Calculated properties

β-GaTe, +3.6% shear deformation between [11-20] and [1-100]; r2SCAN+D3(BJ); mean nearest-neighbour distance 2.538 Å; shortest Te–X distance (X in the first shell) 2.652 Å; longest Te–X distance (X = first-shell neighbor) 2.676 Å
intermetallic NbW4Mo (#12); PBEsol (remark: without LO-TO splitting); top zone-centre optical mode 271 cm-1
Hg2OTe (#122); SevenNet-l3i5 (machine-learned potential) (remark: doubtful: it relaxed to a cell whose proportions differ from the given one's by over 8%); compression modulus 61 GPa
ThCr2Si2-type Ir2GdSi2, (001)-plane biaxial strain: -1%; r²SCAN; near-Fermi-level density of states (DOS, window half-width ≈ 0.4 eV) 0.296 states/eV per atom; highest Γ-point phonon frequency of the simulation cell 474.3 cm-1; maximum local spin moment 7.170 μ_B; strain energy E_s 4.324 meV per atom; mean in-plane normal stress in the tension-positive convention -4.205 GPa
Y2SbO2 (I4/mmm), on the lattice of Y2BiO2; HSE06; lowest zone-center optical phonon frequency (negative if imaginary) 57.95 cm-1
TaRbSI3Cl (#1); PBEsol; formation energy -1.12 eV per atom
Sr2SeI2 (#164); rVV10; compression modulus 21 GPa
In2Ga5N6Sb (R3m); PBEsol; calculated bandgap 0.00 eV
YGe3 (Cmcm); PBEsol; near-Fermi-level density of states (DOS, window half-width ≈ 0.2 eV) 0.312 states/eV per atom
Ga2K2S2TeSe (#6); PBEsol0; calculated E_g (direct) 2.636 eV
m-ZrO2; r²SCAN (remark: without LO-TO splitting); top zone-centre optical mode 748 cm-1 [expt.: highest zone-centre phonon 753 cm⁻¹ (monoclinic, powder, Raman spectroscopy)]
lanthanum iron manganese silicide (LaFeMnSi2) (#22); PET-OMat-S (machine-learned potential); atomic volume 16.8 Å3/atom
P (P2/m), +1% uniaxial strain along [010], other dimensions held; r²SCAN; calculated bandgap 0.15 eV [expt.: unstrained P (black phosphorus): band gap 0.3 eV (layered)]
pseudocubic Si3P4 (#215), (110)-plane biaxial strain: +1.5%; PBEsol (remark: doubtful: the gap is so narrow that the bands may be crossed or inverted); calculated bandgap 0.09 eV
Ir2CoNiGe8 (I4/mmm); r²SCAN; near-Fermi-level density of states (DOS, window half-width ≈ 0.4 eV) 0.300 states/eV per atom; highest Γ-point phonon frequency of the simulation cell 238.6 cm-1; alloy formation enthalpy from the P4/mmm parent compounds IrCoGe4 and IrNiGe4 -5.387 meV per atom
Mg3Hg5S5Te3 (P3m1); PBEsol; c44 10.45 GPa; ν_H 0.373; polycrystalline longitudinal sound velocity 3.317 km s⁻¹; isotropic aggregate V_S 1.492 km s⁻¹; Debye temperature derived from elastic moduli 165.7 K